Calculated properties

At the PBE level, cubic In4As3P in #215 (+2.4% biaxial strain in the (001) plane) shows an atomic volume of 29 A^3/atom.

According to LDA, Hf3Ni2Si3 in Cmcm has an atomic volume of 15 A^3/atom. Experimentally, it has a volume of 15.35 Å³/atom (diffraction).

At the PBE level, monoclinic Al2GaInO6 in #8 (-3% uniaxial strain along [100], other dimensions held) shows a m_e* of 0.28 m₀.

At the PBEsol level, trigonal AlScN2 in #156 shows a mass per unit volume of 3.383 g/cm³, a mean nearest-neighbour (NN) spacing of 1.940 Å, an a-axis length of 3.327 Å, a lattice parameter c of 5.118 Å and an average of the 4 shortest interatomic distances from the Al site of 1.955 Å.

According to r²SCAN, titania-II in #60 (+1% uniaxial strain along [001], other dimensions held) (remark: without LO-TO splitting) has a highest-frequency Γ mode without LO–TO splitting of 814 cm^-1. Experimentally, unstrained TiO2 (P42/mnm) has a highest zone-centre phonon of 828 cm⁻¹ (300 K, polarised Raman).

At the PBEsol level, tetragonal Li6O2ClBr in #123 (-1% biaxial strain in the (001) plane) shows a calculated E_gap of 4.4 eV.

According to PBE, wurtzite zinc telluride (remark: without LO-TO splitting) has a highest-frequency Γ mode without LO–TO splitting of 170 cm^-1. Measurements on ZnTe (zinc blende, F-43m) find a highest zone-centre phonon of 177 cm⁻¹ (single crystal, 300 K, off-resonance Raman).

According to AM05, L12 AgCu3 (+1% biaxial strain in the (001) plane) (remark: doubtful) has a mean magnitude of the group velocity on the Fermi surface of 8.769 10⁵ m/s.

According to PBEsol, CaPbRu2O6 in I-42m (on the lattice of SrPbRu2O6) has a mean nearest-neighbour (NN) spacing of 2.088 Å and an average of the 8 shortest interatomic distances from the Ca site of 2.582 Å.

According to GW (G0W0@PBE), ScLuO3 in P3m1 (-3% uniaxial strain along [1-100]) (remark: doubtful: the result may have an error that comes from the set-up or the analysis) has a calculated smallest valence-to-conduction band gap at the same k-point of 4.440 eV.

At the PBE level, trigonal Mn2SSe in #156 (-0.8% biaxial strain in the (10-10) plane) (remark: not the ground state) shows a highest spin moment of any atom of 4.727 Bohr magnetons, a strain energy per atom of 0.669 meV atom⁻¹ and an average in-plane stress (σ_xx + σ_yy)/2 (tensile > 0) of -0.485 GPa.

According to vdW-DF-cx, 3R-molybdenum(IV) sulfide in #160 (+0.75% shear strain between [0001] and [11-20]) (remark: doubtful: the result may have an error that comes from the set-up or the analysis) has a m_e* of 0.61 m₀. In the lab, MoS2 (P63/mmc) shows an electron mass of 0.85 m_e (approximate, electron-doped surface layer, density of order 1e13 cm-2, ARPES).

According to LDA, trigonal AlGaP2 in #156 (on the lattice of GaAlAs2) has a bulk modulus B_0 of 52 GPa.

At the r²SCAN level, Pb2HfSnO6 in I4mm shows an atomic volume of 14 A^3/atom.

At the PBEsol level, ZnGeN2 in Ima2 (at 20 GPa) shows an atomic volume of 10 A^3/atom. Measurements on ZnGeN2 (Pna21) at ambient pressure find a volume of 11.40 Å³/atom (diffraction).

According to PBE, V2FeNiSb8 in P2/m has an a-axis length of 5.970 Å, a lattice constant b of 3.292 Å, a lattice parameter c of 13.55 Å and a lattice parameter β (conventional cell) of 90.20 deg.

According to PBEsol, Pt2MnGa in Fm-3m (on the lattice of Co2MnGa) has a magnetic moment per atom of 0.9 μB per atom.

At the PBE level, gallium(III) nitride (-1% uniaxial strain along [0001]) shows a strain energy per atom of 1.195 meV atom⁻¹ and a uniaxial stress (tension positive) of -3.289 GPa.

At the PET-OMat-S (machine-learned potential) level, B2 MgAu in #221 (+1.2% uniaxial strain along [001]) shows a strain energy per atom of 0.397 meV atom⁻¹ and a uniaxial stress (tension positive) of 0.581 GPa.

At the r²SCAN level, trigonal Mn2CaP2 in #164 (spins alternating (11-20) planes) shows a mean density of states in a window of roughly ±0.4 eV centred on E_F of 0.260 states/eV per atom and a highest spin moment of any atom of 3.269 Bohr magnetons.

According to PBE, trigonal InAgOTe in #156 has a heat of formation of -0.4 eV/atom.

According to GLLB-SC, trigonal Mg3HgS4 in #156 has a hole conductivity effective mass (directional harmonic mean) of 0.573 m₀.

According to PBE+D3(BJ), monoclinic Bi4OSe4Te in #8 has a heat of formation of -0.4 eV/atom.

At the PBEsol level, orthorhombic ZrAl2MgO6 in #44 shows a heat of formation of -3.1 eV/atom.